Computed values

TPSS gives HgMoO4 (P2/c) an onset of the high-absorption region (α ≥ 10/μm) of 2.436 eV, a power reflection coefficient at 589 nm of 27.75 %, a real refractive index (589 nm) of 3.216, a k (589 nm) of 0.168, a real refractive index (193 nm) of 1.723 and a k (193 nm) of 1.039.
r²SCAN+D4 predicts that Xe (Im-3m) (under 1 GPa pressure) has a computed lowest direct bandgap of 6.974 eV. Measurements on Xe (Fm-3m) at ambient pressure find a band gap of 9.33 eV (limit of the j=3/2 exciton series).
BEEF-vdW predicts that SrZrP₂O₈ (P-3m1) has a formation enthalpy of -2.87 eV/atom.
DFT (PBEsol) gives YZnSb (P63/mmc) a cell volume per atom of 22.3 Å^3/atom.
DFT (PBEsol) gives IrCo₅Ni₄ (P3m1) (under 7.5 GPa pressure) a volumetric strain of -2.824 %.
DFT (PBEsol) gives NaRhF₆ (R-3) (remark: doubtful: the cells may be in different spin or electronic states, so their differences needn't come from the stated change) a density of states within about 0.2 eV of the Fermi energy of 0.917 states/eV per atom.
r²SCAN+D3(BJ) gives Sn₃SSe₃Te₂ (P3m1) a crystal density of 5.857 g cm⁻³, an average nearest-neighbor distance ⟨d_NN⟩ of 2.751 Å, a lattice parameter along the a axis of 3.885 Å, a c-axis length of 19.09 Å and an average distance from the Sn site to its 6 nearest neighbors of 2.774 Å.
LAK gives Ni8N (Fm-3m) (+1% uniaxial strain along [001]) a density of states within about 0.2 eV of the Fermi energy of 0.985 states/eV per atom, a spin polarisation of the electronic states near the Fermi level of -72.79 % and a largest local spin magnetic moment μ_spin of 0.851 Bohr magnetons.
optPBE-vdW gives RhGa (P2₁3) a cell volume per atom of 14.6 Å^3/atom. Experimentally, RhGa (Pm-3m) has a volume of 13.55 Å³/atom (diffraction).
DFT-LDA gives CoRh (P-3m1) a net spin moment of 0.87 μB per atom.
PET-OMAD-S (machine-learned potential) gives ScRhPtSn (I-4m2) a lowest zone-center optical phonon frequency (negative if imaginary) of 99.23 cm^-1.
DFT (PBEsol) gives Zr₆NiGe₂ (P-62m) a computed band gap of 0.00 eV.
PET-MAD-S 1.6 (machine-learned potential) gives BaPdP₂ (Cmcm) (remark: without LO-TO splitting) a highest phonon wavenumber at q = 0 (without LO–TO splitting) of 274 cm^-1.
WC predicts that Pt₅Cu (Cmmm) has a formation enthalpy of -0.07 eV/atom.
DFT (PBEsol) gives Sn2Ge5Se7 (R-3m) (+3% biaxial strain in the (0001) plane, other dimensions held) a strain energy E_s of 16.54 meV per atom and an average in-plane stress (σ_xx + σ_yy)/2 (tensile > 0) of 3.744 GPa.
GFN1-xTB (tight binding) gives PbSiGe₆ (I-4) (-2.25% biaxial strain in (110), no Poisson relaxation) a density of states within about 0.2 eV of the Fermi energy of 0.046 states/eV per atom, a strain energy E_s of 13.23 meV per atom and an average in-plane stress (σ_xx + σ_yy)/2 (tensile > 0) of -3.810 GPa.
hybrid DFT (HSE06) predicts that YAl₂BN₄ (P2/m) has a crystal density of 4.551 g cm⁻³, an average nearest-neighbor distance ⟨d_NN⟩ of 1.916 Å, a lattice parameter along the a axis of 5.296 Å, a length of lattice vector b of 2.831 Å, a c-axis length of 5.584 Å and an interaxial angle β in the conventional cell of 113.9 deg.
DFT (r2SCAN) gives Pb7Se3Te4 (R-3m) (-0.8% uniaxial strain along [0001]) a computed lowest direct bandgap of 0.912 eV.
DFT (r2SCAN) predicts that BaSrCo₄C₄ (I422) has a crystal density of 5.074 g cm⁻³, an average nearest-neighbor distance ⟨d_NN⟩ of 2.069 Å, a lattice parameter along the a axis of 6.101 Å, a c-axis length of 8.946 Å and an average distance from the Ba site to its 16 nearest neighbors of 3.235 Å.
TASK predicts that La₂Ru₂CPb₂ (C2/m) (under 1 GPa pressure) has a density of states within about 0.2 eV of the Fermi energy of 0.436 states/eV per atom.
MACE-MPA-0 (machine-learned potential) predicts that Y₄AsSb₃ (Cmmm) has a K_0 of 61 GPa.
DFT (r2SCAN) gives CoAg₂CuSn₄ (P3m1) a density of states within about 0.2 eV of the Fermi energy of 0.399 states/eV per atom.
GLLB-SC gives PbIn₂SnO₆ (R-3) (remark: doubtful) a hole conductivity effective mass (directional harmonic mean) of 1.621 m0.
B1WC predicts that As4TeO7 (P-1) has a computed lowest direct bandgap of 2.603 eV.
PET-OMAD-S+D3(BJ) (machine-learned potential) predicts that Ga6Se5S (P3m1) has a cell volume per atom of 22.4 Å^3/atom.
PET-MAD-S 1.6+D3(BJ) (machine-learned potential) predicts that Ag₂AlGaSe₄ (I-4) has a lowest zone-center optical phonon frequency (negative if imaginary) of 29.55 cm^-1.
DFT (r2SCAN) predicts that Ti₃Ta₂AlC₂ (P3m1) (using the Zr₃Ta₂AlC₂ cell parameters) (remark: doubtful) has a largest local spin magnetic moment μ_spin of 1.142 Bohr magnetons.
DFT-LDA predicts that RbAgC2 (P42/mmc) has a formation enthalpy of 0.50 eV/atom.
MACE-MPA-0 (machine-learned potential) gives Ta₂FeIr₂CoAl₂ (P-4m2) (remark: doubtful: it relaxed to a cell whose proportions differ from the given one's by over 8%) a K_0 of 220 GPa.
DFT (r2SCAN) predicts that Cd₅Hg₂Te₇ (R3m) (under biaxial strain of +3% in the (0001) plane) has a lattice parameter along the a axis of 4.784 Å, a c-axis length of 77.63 Å, a crystal density of 6.011 g cm⁻³, an average nearest-neighbor distance ⟨d_NN⟩ of 2.852 Å, a min. Cd–1NN distance of 2.845 Å and a largest Cd–ligand distance in the first coordination shell of 2.889 Å.
DFT (PBEsol) predicts that Mg₂BeCd₂HgS₆ (Pm) has a hole conductivity effective mass (directional harmonic mean) of 0.455 m0.
rVV10 predicts that Np₂Te₅ (P4₂/nmc) (remark: doubtful: the k-mesh, or the interpolation on it, may be too coarse) has a largest local spin magnetic moment μ_spin of 3.412 Bohr magnetons.